When 10H-SiC (space group #156) (at 8 GPa) is calculated with PBEsol, the static εr is 10.5. Experiment gives SiC (3C and 6H) at ambient pressure a static permittivity of 9.7.

When tetragonal TaVSi2SbP (space group #99) is calculated with LAK (remark: doubtful: it includes the strain energy of another functional's geometry), the formation energy referenced to the P4mm phases of TaVSi2Sb2 and TaVSi2P2 is 112.6 meV/atom.

We ran PBEsol on AlPbO3 (space group P-31m) and found that its G_VRH is 33.01 GPa, its Young's modulus (Voigt–Reuss–Hill average) is 87.08 GPa, its elastic stiffness coefficient c11 is 192.0 GPa, its elastic stiffness coefficient c12 is 60.84 GPa and its elastic stiffness coefficient c13 is 34.10 GPa.

We ran HSE06+D3(BJ) on monoclinic SbAsTeSe2 (space group #8) and found that its calculated lowest direct bandgap is 0.763 eV.

When MoCu2Ag (space group P4/mmm) is calculated with MACE-MPA-0 (machine-learned potential), the lowest zone-centre optic mode frequency (negative when imaginary) is 82.41 cm⁻¹.

We ran TASK on trigonal Sr3S2Se (space group #164) and found that its electron effective mass is 0.42 mₑ.

We ran WC on rhombohedral MgSc2O (space group #160) and found that its density of states within about 0.2 eV of the Fermi energy is 0.759 states/eV per atom and its average electron speed at the Fermi level is 2.640 10⁵ m/s.

We ran HSE06 on tetragonal ordered Sr0.5Ca0.5RuSi0.25Ge0.75 (space group #107) (+2.4% biaxial strain in the (001) plane) and found that its calculated energy gap is 0.00 eV.

When cubic Be2Zn (space group #227) is calculated with LDA, the lowest zone-centre optic mode frequency (negative when imaginary) is 167.0 cm⁻¹.

When zinc-blende AlP (space group F-43m) is calculated with DSH, the calculated energy gap is 2.51 eV. When it is measured, the band gap is 2.4 eV (300 K).

When tetragonal Hf4RhZn (space group #123) (+1% biaxial strain in the (001) plane) is calculated with optB86b-vdW, the atomic volume is 19.0 A^3/atom.

We ran rVV10 on Ti7Ge (space group Pm-3) and found that its ΔEf is -0.12 eV per atom.

We ran PET-OMat-S (machine-learned potential) on Sc4Au3In (space group R-3m) (at 3 GPa) and found that its atomic volume is 19.8 A^3/atom.

We ran evGW@r2SCAN on monoclinic CsCu2Cl2I (space group #11) and found that its calculated energy gap is 4.18 eV.

When monoclinic Sr6Te4SSe (space group #12) is calculated with PBEsol (remark: doubtful), the electron effective mass is 0.37 mₑ.

We ran PBEsol on tetragonal K2GeF2Cl4 (space group #139) and found that its ΔEf is -1.87 eV per atom.

When rhombohedral Y3NO3 (space group #166) is calculated with PET-OMAD-S (machine-learned potential), the lowest zone-centre optic mode frequency (negative when imaginary) is 79.13 cm⁻¹, the average lattice thermal conductivity at 300 K is 10.41 W/(m K), the lattice thermal conductivity perpendicular to the c axis at 300 K is 9.360 W/(m K), the lattice thermal conductivity in the c direction at 300 K is 12.53 W/(m K) and the Tr(κL)/3 at 300 K with zero isotopic mass variance is 10.42 W/(m K).

We ran rVV10 on tetragonal VF5 (space group #85) (at 3 GPa) and found that its atomic volume is 11.9 A^3/atom. When VF5 (Pnma) at ambient pressure is measured, the volume is 14.16 Å³/atom (diffraction).

When trigonal AsSeCl (space group #156) (at 4 GPa) is calculated with rVV10 (remark: without LO-TO splitting), the maximum zone-center phonon frequency (no LO-TO splitting) is 275 cm⁻¹.

When rhombohedral LaAuNiZn (space group #160) is calculated with HSE06, the calculated energy gap is 0.00 eV.

We ran evGW0@r2SCAN on PbZn3Se2Te2 (space group Amm2) (on the lattice of PbCd3Se2Te2) and found that its calculated lowest direct bandgap is 1.734 eV.

When tetragonal LaTi2Ir2 (space group #139) is calculated with PBEsol (remark: without LO-TO splitting), the maximum zone-center phonon frequency (no LO-TO splitting) is 286 cm⁻¹.

When orthorhombic Ta3W3Li4 (space group #38) is calculated with HISS, the atomic volume is 17.1 A^3/atom.

When Hf4GaSi (space group I422) is calculated with MACE-MPA-0 (machine-learned potential), the atomic volume is 19.0 A^3/atom.